Simulation summary

SevenNet-l3i5 (machine-learned potential) predicts that As3Cu4MnY2 in P-4m2 has a G_Hill of 28.68 GPa, an aggregate Young's modulus Y (VRH) of 78.24 GPa, a C11 of 135.2 GPa, a C12 of 68.51 GPa, a C13 of 77.42 GPa and a C33 of 149.1 GPa.
PBEsol gives AlMoNb2 in P42/mmc a calculated energy band gap of 0.0 eV.
rev-vdW-DF2 predicts that NbReTe4 in Pmmn has a calculated density of 8.501 g/cm³, a ⟨dNN⟩ of 2.727 Å, a unit-cell parameter a of 3.565 Å, a cell parameter along the b axis of 14.08 Å, a unit-cell parameter c of 6.143 Å and a mean Nb-site bond distance (CN = 10) of 3.078 Å.
GLLB-SC gives CaS6SnSr4 in C2/m (remark: doubtful) a harmonic mean of the directional hole effective masses of 2.732 mₑ.
MACE-MPA-0 (machine-learned potential) predicts that wurtz-kesterite copper zinc silicon sulfide ((001) biaxial strain, ε = -1.5%) has an atomic volume of 18 Å³ per atom. In experiments on unstrained Cu2ZnSiS4 (Pmn21), the volume is 18.26 Å³/atom (296 K, diffraction).
r²SCAN+rVV10 gives C6H6N2O2Te in P-1 a calculated direct gap Eg,dir of 2.384 eV.
MACE-MPA-0 (machine-learned potential) predicts that zinc-blende titanium nitride has an E_form of -1.4 eV/atom. In experiments on TiN (Fm-3m), the formation enthalpy is -80 kcal/mol, or -1.73 eV/atom (298 K).
r2SCAN predicts that ordered CrGaSe0.5S2.5 in Cm (nonmagnetic calculation) (remark: doubtful: it includes the strain energy of another functional's geometry) has a total energy with respect to the ferromagnetically initialized calculation of 2070 meV per Cr atom.
HSE06+BSE predicts that ordered ScTa0.5Nb0.5O4 in P2 has a binding energy of the lowest zero-momentum exciton of 0.722 eV, a lowest dipole-allowed exciton energy of 4.779 eV, a R at 589 nm of 15.79 % and a 589 nm refractive index of 2.319.
PET-OMat-S (machine-learned potential) gives In3Pt2 in P-3m1 a G_Hill of 36.46 GPa, an aggregate Young's modulus Y (VRH) of 97.65 GPa, a C11 of 141.0 GPa, a C12 of 77.50 GPa, a C13 of 79.17 GPa and a C33 of 159.7 GPa.
HSE06 gives Ga2Al4P3Sb3 in P-4m2 (P-4m2 order with 44% unlike pairs) a calculated direct gap Eg,dir of 1.138 eV and a total energy minus that of the P-4m2 configuration in which 22% of pairs are unlike of 0.607 meV per atom.
rSCAN gives ordered CdMnSe0.5Te1.5 in P3m1 (remark: doubtful: it includes the strain energy of another functional's geometry) an E_form of -0.6 eV/atom.